Computed values

CeHgV₂O₈ (cerium mercury vanadium oxide) (I-4m2, no. 119) by HSE06 -> calculated band gap 3.17 eV
Cs2CeSm2S6 (C2/m) by HSE06 (remark: 4f levels left out) -> calculated band gap 2.53 eV
MnTaMoO₆ (manganese tantalum molybdenum oxide) (P4₂nm, no. 102) by HSE06 -> calculated band gap 1.78 eV
NpTaO₄ (neptunium tantalum oxide) (P2/c, no. 13) by r2SCAN -> calculated band gap 1.06 eV
MnS₃O₉ (Cc, no. 9) by r2SCAN+U -> calculated band gap 2.04 eV
RbAg₂Br₄ (rubidium silver bromide) (P4₂/mmc, no. 131) by HSE06 -> calculated band gap 0.00 eV
Se (P3₂21, no. 154) by HSE06 -> calculated band gap 1.93 eV; vs experiment: Se (grey selenium): band gap = 1.8 eV (300 K)
PbAsF₅ (P1, no. 1) by HSE06 -> calculated band gap 5.71 eV
KYGeSe₄ (P2₁, no. 4) by HSE06 -> calculated band gap 2.59 eV
InSnSb (indium tin antimonide) (R3m, no. 160) by r2SCAN+rVV10 -> calculated band gap 0.00 eV
LaYCo₂Si₂ (lanthanum yttrium cobalt silicide) (P4mm, no. 99) by r2SCAN -> calculated band gap 0.00 eV
Rb5SbO5 (C2) by HSE06 -> calculated band gap 2.75 eV
Fr₄RbP₄ (francium rubidium phosphide) (Cm, no. 8) by HSE06 -> calculated band gap 0.49 eV
KVO₃ (potassium vanadium oxide) (P2₁/m, no. 11) by HSE06 -> calculated band gap 4.09 eV; vs experiment: KVO3 (Pbcm): band gap = 3.1 eV (powder, 295 K, diffuse reflectance)
C₂₀H₁₆F₈I₄O₄ (P-1, no. 2) by r2SCAN+rVV10 -> calculated band gap 3.41 eV
CuMnSbS₄ (Imma, no. 74) by HSE06 -> calculated band gap 0.00 eV